First-principles data

Formula, Symmetry, System, Method, Remark, Result, experimental value
Ni2Pt4GeSi5, Pm, -, DFT (PBE), -, enthalpy of formation -0.48 eV/atom, -
rhombohedral Bi2Se3, R-3m, "sheet, 3-layer-thick film", PBE0@PBE, -, computed minimum direct energy gap 1.415 eV, "Bi2Se3 (tetradymite-type layered, R-3m): optical gap = 0.63 eV (few layers, film, 3 layers, optical absorption)"
K6CSe, C2/m, -, RPBE, doubtful: it relaxed to a cell whose proportions differ from the given one's by over 8%, volume 45.3 Å³ per atom, -
In2AlP2As, Cm, -, PET-OMAD-S (machine-learned potential), -, bulk elastic modulus 65 GPa, -
NbSiC2, R3m, "V_Nb[0] defect, 28-atom cell, μi = μi(pure element)", SevenNet-l3i5 (machine-learned potential), -, energy of formation 4.38 eV, -
Ag, -, "Co_Ag defect, 1/27 substitution", DFT (PBE), -, ΔE_sub 1.34 eV, -
intermetallic TiW4Ru5, P4/mmm, "Ta_W defect (site 1 of 2), 12.5% Ta doping", MS2, -, mean density of states in a window of roughly ±0.4 eV centred on EF 0.847 states/eV per atom, -
intermetallic PdCd3, -, "(111) film, ≈7 Å thick, Cd → Hg substitution at the outermost Cd sites", WC, doubtful, mean density of states in a window of roughly ±0.2 eV centred on EF 0.379 states/eV per atom, -
Cs2PdI2Br4, I4/mmm, -, DFT (LDA), -, enthalpy of formation -1.31 eV/atom, -
NaBaP, P-62m, -, r2SCAN+SOC, -, computed band-gap energy 1.26 eV, -
(10-10) ordered Ba2Hg0.5Cd0.5Sn surface, R-3m, 5.2 Å thin film, DFT (PBE), -, mean NN distance 3.428 Å; geometric slab thickness excluding atomic radii 3.983 Å; shortest interatomic distance 3.300 Å, -
fluorite-type PtAl2, -, -, DFT (PBE), -, mean density of states in a window of roughly ±0.4 eV centred on EF 0.383 states/eV per atom, -
cesium indium telluride CsInTe3, P21/c, "(010) facet, 13.3 Å thin film", DFT (PBEsol), -, computed band-gap energy 1.16 eV, -
RbKCl2, R-3m, "(11-20) surface, 9.0 Å film", DFT (PBEsol), -, mean NN distance 3.063 Å; geometric slab thickness excluding atomic radii 6.725 Å; shortest interatomic distance 3.003 Å, -
Ni, -, "(0001) film, with a thickness of about 10 Å", DFT (PBEsol), -, mean density of states in a window of roughly ±0.2 eV centred on EF 2.005 states/eV per atom; spin polarization around the Fermi energy -83.36 %; max. atomic spin moment ms 0.684 μ_B, -
HfGeO4, I41/a, "Al substituting for Ge, 1 in 4", MACE-MPA-0+D3(BJ) (machine-learned potential), -, ΔE_sub -1.62 eV, -